First-principles data

| Compound | Symmetry | Case | experiment | Theory | Remark | Result |
|---|---|---|---|---|---|---|
| MoTiSe2Te2 | P2/m, no. 10 | - | - | DFT (LDA) | - | calculated band gap 0.00 eV |
| elpasolite dipotassium sodium hexafluoroaluminate | - | - | volume 13.36 Å³/atom (diffraction) | DFT-r2SCAN | - | volume 13.1 Å³/atom |
| Ga2SiTe | I-42d, no. 122 | uniaxial strain ∥ [001]: +2%, transverse dimensions constant | - | DFT-r2SCAN | - | calculated band gap 1.04 eV |
| TiAl3 | P63/mmc | - | TiAl3 (I4/mmm): formation enthalpy -34 kcal/mol | DFT-HSE06 | - | energy of formation -0.35 eV/atom |
| Nb5Ni | P4/mmm, no. 123 | - | - | DFT-r2SCAN | without LO-TO splitting | top optical phonon 227 cm-1 |
| ordered Mg0.5Hg0.5S0.75Te0.25 | Cmmm, no. 65 | - | - | PBEsol+D3(BJ) | - | density of states within about 0.2 eV of the Fermi level 0.230 states/eV per atom |
| Co8N | Fm-3m, no. 225 | +1.5% shear, axes [001] and [110] | - | DFT-r2SCAN | - | density of states within about 0.2 eV of the Fermi level 0.765 states/eV per atom; spin polarisation near the Fermi level -68.10 %; largest spin moment on one atom 2.090 μB; energy relative to the unstrained cell 0.883 meV/atom; shear stress 1.847 GPa |
| ordered ZnSe0.8Te0.2 | R3m, no. 160 | - | - | r²SCAN-L | - | calculated smallest direct gap 0.821 eV |
| Zr2InN | R3m, no. 160 | - | - | HSEsol | - | volume 16.9 Å³/atom |
| GeSi2 | P2/m, no. 10 | - | - | DFT (LDA) | - | volume 20.2 Å³/atom |
| ScZrRuPt | F-43m | - | - | DFT-PBEsol | - | volume 17.1 Å³/atom |
| Bi3O4Br | P4/mmm, no. 123 | - | - | evGW0@r²SCAN | - | calculated band gap 1.70 eV |
| Cs2SnZn2Te4 | C2/m, no. 12 | - | - | HISS | doubtful | mean electron mass 0.29 m_e |
| CaLi4P2 | R-3m, no. 166 | - | - | rMS-RPBEl | doubtful: it includes the strain energy of another functional's geometry | energy of formation -0.85 eV/atom |
| Sc4TiO8 | C2/m | -1.5% biaxial strain in the (010) plane | - | DFT-r2SCAN | - | lowest optical phonon at the zone centre (negative if imaginary) -213.3 cm⁻¹; mean electronic relative permittivity 4.495; long-wavelength refractive index (mean over directions) 2.120 |
| L10 manganese aluminum | - | - | - | DFT-PBEsol | - | lowest optical phonon at the zone centre (negative if imaginary) 296.9 cm⁻¹ |
| MoNi | P4/mmm, no. 123 | keeping the MoIr lattice | - | DFT-r2SCAN | doubtful: the cells may be in different spin or electronic states, so their differences needn't come from the stated change; without LO-TO splitting | top optical phonon 176 cm-1 |
| BaLaNb2O6 | P4/mmm, no. 123 | - | - | DFT-PBEsol | - | volume 13.3 Å³/atom |
| LiCuGa2Se4 | I-42m | +1% uniaxial strain along [100], other dimensions held | - | DFT-HSE06 | - | calculated band gap 1.54 eV |
| SnCuS2 | Pmna | - | - | DFT-PBEsol | - | density of states within about 0.2 eV of the Fermi level 0.497 states/eV per atom |
| ordered Ba0.5Sr1.5MgAs2 | Cm, no. 8 | +1.5% [001] uniaxial strain | - | DFT-PBEsol | doubtful | mean electronic relative permittivity 9.128; long-wavelength refractive index (mean over directions) 3.021 |
| BePb2S3 | Immm, no. 71 | - | - | LAK | - | density of states within about 0.2 eV of the Fermi level 0.038 states/eV per atom |
| ordered In0.6Al0.4P0.4As0.6 | R3m, no. 160 | biaxial ε_∥ = -0.5%, (0001) plane | - | DFT-PBEsol | without LO-TO splitting | top optical phonon 428 cm-1 |
| cadmoselite (cadmium selenide) | - | - | volume 28.05 Å³/atom (diffraction) | PET-OMat-S (machine-learned potential) | - | volume 29.9 Å³/atom |